Simulation summary

According to PBE0, Ga$_6$P$_4$AsSb (Cm) has a theoretical smallest direct gap of 1.636 eV.
At the LAK level, AgSbO$_3$ (silver antimonate) (R-3) (on the lattice of NaSbO3) shows a theoretical smallest direct gap of 0.806 eV. In experiments on unstrained AgSbO3 (Fd-3m), the band gap is 2.3 eV (powder, spectroscopic ellipsometry).
According to AM05, InYN$_2$ (R-3m) (at 1.5 GPa) has a theoretical smallest direct gap of 2.016 eV.
According to PBEsol, MoWO$_6$ (Pmm2) (-2% biaxial strain in the (010) plane) has a theoretical smallest direct gap of 0.479 eV.
According to HSE06, TiGe (F-43m) (on the lattice of SnGe) has a theoretical smallest direct gap of 0.897 eV.
According to PBEsol+D3(BJ), Sb4STe5 (Pm) (-1.5% uniaxial strain along [001]) (remark: doubtful: the gap is so narrow that the bands may be crossed or inverted) has a theoretical smallest direct gap of 0.157 eV.
At the revPBE level, β-silicon nitride (started as P63/m) shows a theoretical smallest direct gap of 4.583 eV. As measured, Si3N4 (γ, spinel, Fd-3m) has a band gap of 5.05 eV.
At the LDA level, an atomically thin sheet of MoTe$_2$ (molybdenum ditelluride) shows a theoretical smallest direct gap of 1.160 eV.